Calculated properties

At the PET-MAD-S 1.6 (machine-learned potential) level, Ta3Sc2S6 (R32) shows a lowest zone-center optical phonon frequency (negative if imaginary) of 127.6 1/cm.

According to HSE06 hybrid DFT, AgNb<sub>2</sub> (P4/nmm) has a density of states within about 0.2 eV of the Fermi energy of 0.555 states/eV per atom.

At the LDA (VWN) level, SnHfS<sub>2</sub>Se<sub>2</sub> (P-3m1) shows a computed minimum direct energy gap of 1.171 eV.

According to HSE06+D3, GaS (R-3m) (uniaxial [11-20] strain of -1.2%) has a cell volume per atom of 21.8 Å3/atom. As measured, unstrained GaS (P63/mmc) has a volume of 21.57 Å³/atom (diffraction).

According to DFT (PBEsol), ordered Zr<sub>0.5</sub>Ti<sub>0.5</sub>Ir<sub>3</sub> (Fm-3m) has a cell volume per atom of 14.7 Å3/atom.

According to GLLB-SC, CdCN<sub>2</sub> (R-3m) ((0001) biaxial strain, ε = -1.6%) (remark: doubtful) has a hole effective mass (harmonic mean over directions) of 0.866 mₑ.

At the PET-OMat-S (machine-learned potential) level, Ni<sub>4</sub>Ir<sub>3</sub>RuGe<sub>4</sub> (P3m1) shows a cell volume per atom of 13.6 Å3/atom.

According to DFT-LDA, FeMnYGe<sub>2</sub> (I-4m2) ((001) biaxial strain, ε = +0.75%) has a net spin moment of 0.54 μB per atom.

At the DFT (PBEsol) level, LuNaSe<sub>2</sub> (R-3m) shows a cell volume per atom of 24.1 Å3/atom.

According to DFT (PBEsol), α-quartz SiO<sub>2</sub> ([0001], [11-20] shear strain component = +1.5%) has a strain energy per atom of 0.473 meV/atom and a stress in shear of 0.796 GPa.

At the DFT (PBEsol) level, Mg<sub>5</sub>Hg<sub>2</sub>S<sub>4</sub>Se<sub>3</sub> (R3m) shows a computed minimum direct energy gap of 0.332 eV.

At the SOGGA11 level, tetragonal TiCaO<sub>3</sub> (I4/mcm) (uniaxial [110] strain of +1.5%) shows a cell volume per atom of 11.7 Å3/atom. Measurements on unstrained TiCaO3 (I4/mcm) find a volume of 11.76 Å³/atom (298 K, diffraction).